Compound, Space group, Case, Theory, Remark, Computed lowest direct bandgap [eV], observed
Na3WO4Cl, P4/nmm, r2SCAN-optimized structure, DD-r²SCANH with spin-orbit coupling, -, 8.60, -
sinoite (Si2ON2), -, -, HSEsol, -, 6.55, -
LiLuF4, I41/a, -, B3LYP, -, 10.14, band gap 11.0 eV (scheelite)
HoCoO3, Pnma, on the r2SCAN+U structure, r²SCAN0, 4f levels left out, 4.54, -
Ruddlesden-Popper Ba3Zr2S7, P42/mnm, -, PBE+D3, -, 0.93, "band gap 1.28 eV (single crystal, 295 K, photoluminescence peak)"
Cu2ZnSnS4, I-4, r2SCAN-optimized structure, r²SCAN0, -, 2.18, -
monoclinic Ga2S3, Cc, -, HSE06+D3, -, 3.05, band gap 3.2 eV
beta-MgMoO4, C2/m, -, BEEF-vdW, -, 3.74, "optical gap 4.97 eV (the energy at which the edge's Urbach tails converge, from 100 to 500 K, by optical absorption, on a single crystal)"
Ruddlesden–Popper Sr3Ti2O7, I4/mmm, -, r²SCAN+D4, -, 2.63, -
CsIO3, R3m, r2SCAN-optimized structure, evGW0, -, 5.77, band gap 4.2 eV (powder)
KEuSiS4, P21, -, PBE0, -, 1.89, band gap 1.72 eV
AuI, P42/ncm, -, rev-vdW-DF2, -, 1.56, -
Rb2CO3, P21/c, -, vdW-DF-cx, -, 3.80, -
Ba2B6O9(OH)4, P21, -, vdW-DF2, -, 5.03, -
willemite-type Zn2GeO4, -, r2SCAN-optimized structure, "G0W0 from r²SCAN, plus r²SCAN's shift by spin-orbit coupling", -, 4.88, band gap 4.68 eV
CsYZnSe3, Cmcm, -, rev-vdW-DF2, -, 2.06, "optical gap 2.29 eV (orthorhombic, (001) face)"